As measured, AlAs (F-43m) has a bulk modulus of 74 GPa (X-ray diffraction in a diamond anvil cell). At the LDA level, AlAs (Pa-3) shows a compression modulus of 75 GPa.
According to rev-vdW-DF2, AlBN₂ (Cm) has an atomic volume of 9 Å³/atom.
According to PW91, Al2PAs (P-4m2) has a computed energy gap of 1.2 eV.
At the r2SCAN level, Pb₃GeSe₄ (P4/mmm) shows an atomic volume of 28 Å³/atom.
According to PBEsol, Ga₂Al₃SbAs₄ (I4̄m2) has an atomic volume of 24 Å³/atom.
At the PET-OMAD-S (machine-learned potential) level, Al3PAs2 (P3m1) shows a compression modulus of 72 GPa.
At the PBE level, ZrTaGe₂ (Immm) shows a formation energy from the elements of -0.3 eV atom⁻¹.
According to PBE, Ti2N2O (Cmc21) (+1% uniaxial strain along [100]) (remark: doubtful: the k-points may have missed a band edge, or a crossing of bands) has a CBM effective mass of 0.98 m0.
Experiment gives CsI (Pm-3m) a band gap of 6.4 eV. According to PBE, CsCl-type CsI (Pm3̄m) has a computed energy gap of 3.8 eV.
At the PBE level, a nanosheet of WTe₂ shows an average DOS within approximately ±0.2 eV of the Fermi level of 0.155 states/eV per atom.
At the PBE level, In3PAs2 (I-4m2) shows a Hill shear modulus of 26.77 GPa, a VRH Young's modulus of 68.51 GPa, a C11 of 92.97 GPa, a C12 of 22.68 GPa, a C13 of 39.92 GPa and a C33 of 75.35 GPa.
According to r2SCAN, PtCuGe2 (Pnnm) (remark: doubtful: it includes the strain energy of another functional's geometry) has a formation energy from the elements of -0.2 eV atom⁻¹.